Compound	Space group	Theory	Remark	Result	experiment
Au2C4CaN4	#12	DFT-r2SCAN	-	mass per unit volume 4.38 g/cm^3; E_coh 5.42 eV/atom	-
PrMg5Bi4	P-3m1	DFT-r2SCAN	4f levels left out	calculated bandgap 0.00 eV	-
rorisite (CaClF)	P4/nmm	r²SCANh	-	volume 17.1 Å3/atom	volume = 17.23 Å³/atom (diffraction)
FeMnRuSi	#216	r²SCAN+rVV10	-	ΔEf -0.37 eV/atom	-
Al4NiSi2Ti2	#139	DFT-r2SCAN	-	mass per unit volume 3.87 g/cm^3; formation energy with respect to competing phases 140 meV atom⁻¹; E_coh 4.61 eV/atom; D(EF) 0.47 per eV per atom	-
FeIBrF	P-4m2	r²SCAN+rVV10	-	calculated bandgap 0.48 eV	-
Be3HfSiS7	P63	a learned potential, on a structure that the potential relaxed and DFT didn't	-	MLIP-relaxed volume (no DFT relaxation) 18.02 Å3/atom; formation energy from a machine-learning potential on its own relaxed structure without DFT relaxation -1.097 eV/atom; MLP-predicted formation energy with respect to competing phases for a structure relaxed by the MLP only, without DFT 208 meV atom⁻¹	-
Lu2PbPd2	#127	DFT-r2SCAN	-	shear modulus μ 31 GPa; Young's modulus 84 GPa	-
AsMn2RbTe	#107	r²SCAN linear response, Monte Carlo	-	antiferromagnetic ordering temperature T_N from linear-response exchange parameters 409 K	-
Br5HW2	#38	r²SCAN+U+rVV10	-	ΔEf -0.43 eV/atom	-
GeO4Pb	#65	DFT-r2SCAN	-	shear modulus μ 79 GPa; Young's modulus 207 GPa	-
Ba2ClF2Te	#65	DFT-r2SCAN	-	net magnetic moment μ 0.00 μB/atom	-
vacancy-ordered double perovskite Br6PdRb2	-	r²SCAN+rVV10	-	mass per unit volume 4.57 g/cm^3; formation energy with respect to competing phases -81 meV atom⁻¹	-
Sr2FeO3I	Cm	r²SCAN+U	-	calculated bandgap 2.90 eV	-
BaCoHg2O5	#140	DFT-r2SCAN	-	net magnetic moment μ 0.00 μB/atom	-
Al3Er3Pd2Si	#189	DFT-PBE	4f moments left out	net magnetic moment μ 0.00 μB/atom	-